| crystal | symmetry | experimental value | method | bulk modulus [GPa] |
|---|---|---|---|---|
| PbF2 | Fm-3m | bulk modulus 60.7 GPa (β) | PBEsol | 76 |
| L12 ScAl3 | Pm-3m | bulk modulus 99 GPa (L1_2, 298 K) | revPBE+D3 | 98 |
| chalcopyrite silver gallium diselenide | No. 122 | bulk modulus 54.8 GPa (chalcopyrite) | HSEsol | 62 |
| pyrite FeS2 | Pa-3 | bulk modulus 147.9 GPa (pyrite, from elastic constants) | B3LYP | 110 |
| calcite calcium carbonate | - | bulk modulus 71 GPa (calcite) | LAK, Reuss's bound, as under hydrostatic pressure | 84 |
| half-Heusler titanium cobalt antimonide | - | - | BLYP | 124 |
| YBCO-124 (Ba2YCu4O8) | - | bulk modulus 112 GPa (powder, fitted with B' = 8, high-pressure X-ray diffraction) | r²SCAN | 117 |
| CoP (cobalt monophosphide) | No. 62 | - | vdW-DF3-opt2 | 201 |
| Co3Al2Si3O12 | Ia-3d | - | r2SCAN+U, Reuss's bound at 300 K | 177 |
| antifluorite disodium sulfide | - | bulk modulus 49.4 GPa (antifluorite) | r2SCAN+D4 | 31 |
| orthorhombic gadolinium orthoferrite | - | bulk modulus 182 GPa (GdFeO3-type perovskite, isothermal, from high-pressure compression) | optB88-vdW | 173 |
| tetragonal trinickel phosphide | - | bulk modulus 195 GPa (295 K, synchrotron XRD in a diamond anvil cell with neon) | BLYP | 165 |